We ran r2SCAN on Be2CoS3 (space group I-4m2) and found that its atomic volume is 15.6 Å3/atom.

When MnSbO (space group P4/nmm) is calculated with r2SCAN+rVV10, the atomic volume is 19.4 Å3/atom.

When Mn2Fe9Co9 (space group P4/mmm) is calculated with r2SCAN, the atomic volume is 11.5 Å3/atom.

We ran r2SCAN on Mn6NiZnSn (space group P3m1, No. 156) and found that its atomic volume is 14.7 Å3/atom.

When Th2CBr (space group P63/mmc) is calculated with r2SCAN, the atomic volume is 23.4 Å3/atom.

We ran r2SCAN on YZnPO (space group R-3m, No. 166) and found that its atomic volume is 16.4 Å3/atom.

When anti-Ruddlesden-Popper Ca4Sb2O (space group I4/mmm) is calculated with r2SCAN+rVV10, the atomic volume is 25.2 Å3/atom. When it is measured, the volume is 25.53 Å³/atom (diffraction).

We ran r2SCAN on Mn4Co3Ni2Al6 (space group I4/mmm) and found that its atomic volume is 12.3 Å3/atom.